Q: What does r2SCAN, at 300 K with vibrations give for Mg₃IrO₆ in R-3?
A: The vibrationally corrected r²SCAN volume at 300 K is 10.97 Å^3/atom.

Task: estimate the r2SCAN, at 300 K with vibrations result for CaZn₂O₃ in Cmc2₁.
Answer: vibrationally corrected r²SCAN volume at 300 K 13.43 Å^3/atom

Q: What does r2SCAN, at 300 K with vibrations give for ordered Mg₀.₂₅Zn₀.₇₅Se in I-42m?
A: The vibrationally corrected r²SCAN volume at 300 K is 23.79 Å^3/atom.

Q: What does r2SCAN, at 300 K with vibrations give for Ca₂Pd₂In in C2/c?
A: The vibrationally corrected r²SCAN volume at 300 K is 23.27 Å^3/atom.

Task: estimate the r2SCAN, at 300 K with vibrations result for Sc₂InAl₂ in P4/mbm.
Answer: vibrationally corrected r²SCAN volume at 300 K 20.89 Å^3/atom

Task: estimate the r2SCAN, at 300 K with vibrations result for CoCu₃Al₄ in P4/mmm.
Answer: vibrationally corrected r²SCAN volume at 300 K 12.71 Å^3/atom

Q: What does r2SCAN, at 300 K with vibrations give for Al₆MoO₁₂ in R-3?
A: The vibrationally corrected r²SCAN volume at 300 K is 9.14 Å^3/atom.

Q: What does r2SCAN, at 300 K with vibrations give for Ti4InC2 in Cmcm?
A: The vibrationally corrected r²SCAN volume at 300 K is 14.02 Å^3/atom.

Task: estimate the r2SCAN, at 300 K with vibrations result for ZrPd₂ in I4/mmm.
Answer: vibrationally corrected r²SCAN volume at 300 K 17.34 Å^3/atom

Task: estimate the r2SCAN, at 300 K with vibrations result for double perovskite LiBa₂ReO₆.
Answer: vibrationally corrected r²SCAN volume at 300 K 13.68 Å^3/atom

Task: estimate the r2SCAN, at 300 K with vibrations result for FeCo in Fd-3m.
Answer: vibrationally corrected r²SCAN volume at 300 K 11.46 Å^3/atom
As measured, FeCo (Pm-3m) has a volume of 11.66 Å³/atom (diffraction).

Task: estimate the r2SCAN, at 300 K with vibrations result for Zr₆GaC₄ in Cmcm.
Answer: vibrationally corrected r²SCAN volume at 300 K 15.36 Å^3/atom